DFT results

Q: What does DFT (PBEsol) give for Sr3Fe2O5 in #71 (remark: doubtful)?
A: The volume is 13.4 Å³/atom.

Task: estimate the DFT (r2SCAN) result for Cd4SSe2Te in #160.
Answer: volume 29.4 Å³/atom

Q: What does DFT (LDA) give for VGaCo2 in #123 (remark: doubtful)?
A: The volume is 11.2 Å³/atom.
Experimentally, VGaCo2 (Fm-3m) has a volume of 12.08 Å³/atom (diffraction).

Q: What does DFT (r2SCAN) give for SrSnS2 in #166?
A: The volume is 26.5 Å³/atom.

Task: estimate the DFT (PBEsol) result for HfZrMo2 in Fm-3m.
Answer: volume 17.8 Å³/atom

Task: estimate the SG4 result for SrCaY2Au4Zn4 in C2/m.
Answer: volume 21.6 Å³/atom

Q: What does DFT (LDA) give for NaGaO2 in I-42d (-1% biaxial strain in the (100) plane)?
A: The volume is 12.2 Å³/atom.
As measured, unstrained NaGaO2 (Pna21) has a volume of 13.12 Å³/atom (diffraction).

Q: What does DFT (PBEsol) give for In2GaNSb2 in #156 (+1.5% (11-20) biaxial strain)?
A: The volume is 26.0 Å³/atom.

Task: estimate the optB86b-vdW result for HfSn2S4Se2 in #164.
Answer: volume 23.8 Å³/atom

Q: What does DFT (r2SCAN) give for BeCdSe2 in #115?
A: The volume is 22.5 Å³/atom.

Q: What does r²SCAN+rVV10 give for ScRhNiCd in F-43m?
A: The volume is 15.5 Å³/atom.

Q: What does SevenNet-0 (machine-learned potential) give for Ba2SrO3 in Immm?
A: The volume is 20.6 Å³/atom.

Task: estimate the PET-OMAD-S (machine-learned potential) result for Ba2BN2I in #166.
Answer: volume 26.4 Å³/atom

Task: estimate the hybrid DFT (HSE06) result for Y2PS in #12.
Answer: volume 21.8 Å³/atom

Q: What does PET-OMAD-S (machine-learned potential) give for CdZn4S3Te2 in #160 (-1.5% (11-20) biaxial strain)?
A: The volume is 23.3 Å³/atom.

Task: estimate the DFT (PBEsol) result for Ti2CuAg3 in #187.
Answer: volume 15.6 Å³/atom